DFT results

trigonal LiS4Ti2 (P-3m1) was studied in r²SCAN, where its cell volume per atom equals 17.7 Å3/atom.

Within r²SCAN, hexagonal LiSrPO4 (P63) is found to have a cell volume per atom of 12.9 Å3/atom.

Within r²SCAN, orthorhombic LuS3Y (Pnma) is found to have a cell volume per atom of 22.8 Å3/atom.

Rb2O (Cmcm) was studied in r²SCAN, where its cell volume per atom equals 24.8 Å3/atom. When Rb2O (Fm-3m) is measured, the volume is 25.52 Å³/atom (diffraction).

trigonal B2Fe2K2O7 (P321) was studied in r²SCAN, where its cell volume per atom equals 14.6 Å3/atom. In experiments on it, the volume is 14.46 Å³/atom (93 K, diffraction).

Within PBE0, tetragonal HeO2Si (I-42d) is found to have a cell volume per atom of 12.6 Å3/atom.

cubic ordered CsIn0.5Ga0.5F3 (Fm-3m) was studied in r²SCAN+rVV10, where its cell volume per atom equals 18.5 Å3/atom.

Within r²SCAN+rVV10, triclinic Bi2F3MnO3 (P-1) is found to have a cell volume per atom of 13.4 Å3/atom.

hexagonal CGe3Ta5 (P6_3/mcm) was studied in r²SCAN, where its cell volume per atom equals 15.1 Å3/atom.

Within HSE06, orthorhombic AuRbSe (Cmcm) is found to have a cell volume per atom of 34.5 Å3/atom. In the lab, it shows a volume of 31.76 Å³/atom (diffraction).

hexagonal LaRu3Si2 (P6/mmm) was studied in r²SCAN, where its cell volume per atom equals 16.7 Å3/atom. Measurements on LaRu3Si2 (P63/m) find a volume of 16.55 Å³/atom (diffraction).

Within r²SCAN, monoclinic As2CaK2O7 (C2/c) is found to have a cell volume per atom of 15.5 Å3/atom. Experimentally, As2CaK2O7 (P21/c) has a volume of 15.85 Å³/atom (diffraction).

Within PBEsol, LaAuSn (P63mc) is found to have a cell volume per atom of 25.2 Å3/atom.

tetragonal CoGdIn5 (P4/mmm) was studied in r²SCAN, where its cell volume per atom equals 22.2 Å3/atom.

Within PBE, orthorhombic Ge3La4Mg2Pt (Immm) is found to have a cell volume per atom of 26.1 Å3/atom.

Within r²SCAN, Cu4MnSe4 (P-43m) is found to have a cell volume per atom of 19.4 Å3/atom.